Simulation summary

At the Boltzmann equation in r²SCAN+U level, hematite (Fe2O3) (temperature: 300) shows a mean relative phonon linewidth at 300 K (BTE, r2SCAN+U) of 1.82 % and a coherence fraction κ_C/κ_L at 300 K (r2SCAN+U, BTE) of 3.24 %.
At the r²SCAN level, Hf3 O8 Sn1 [P2, #3] shows a lattice thermal conductivity along the a axis at 300 K from the Boltzmann transport equation with r2SCAN of 13.01 W/mK, a lattice thermal conductivity along the b axis at 300 K (BTE, r2SCAN) of 8.49 W/mK, a κ_L along c at 300 K (r2SCAN-BTE) of 12.74 W/mK, a MFP below which phonons contribute 50% of κ_lat at 300 K (r²SCAN, BTE) of 58.7 nm, a direction-averaged phonon thermal conductivity of the isotopically pure crystal at 300 K from the Boltzmann transport equation with r2SCAN of 11.48 W/mK and a fractional four-phonon contribution to the inverse lifetime of heat-carrying phonons at 300 K from Boltzmann transport theory at the r2SCAN level of 2.8 %.
At the r²SCAN level, B1 Co1 N1 Pr1 [P4/nmm, #129] shows a shear modulus of 87 GPa and a tensile modulus of 226 GPa.
According to G₀W₀@r²SCAN, BaNbS3 [P63/mmc] has a G0W0/r2SCAN relative band narrowing at E_F of -5 %, a width of the occupied bands in r²SCAN-based single-shot GW of 6.62 eV and a Fermi-level renormalisation factor Z from single-shot GW on r²SCAN of 0.619.
At the HSE06 level, Cd1 Ga4 Sb4 Se1 [R3m, #160] shows a κ_ph at 300 K along the most thermally conductive direction, from the BTE at the HSE06 level of 13.18 W/mK.
According to HSE06, Gd2MoO6 [P212121] has a calculated minimum direct energy gap of 4.09 eV and a calculated E_gap with SO coupling of 4.04 eV. As measured, Gd2MoO6 (C2/c) has a band gap of 3.28 eV (powder, absorption edge from reflection spectrum).
According to r²SCAN, Mg6NiRh5 [Immm] has a net magnetic moment μ of 0.00 μ_B/atom.
According to r²SCAN+rVV10, the Ag1 Al1 Hg2 Se4 (101) surface [I-42m, #121] (remark: perhaps lowered by a distortion) has a surface energy per unit area of 0.35 J m-2.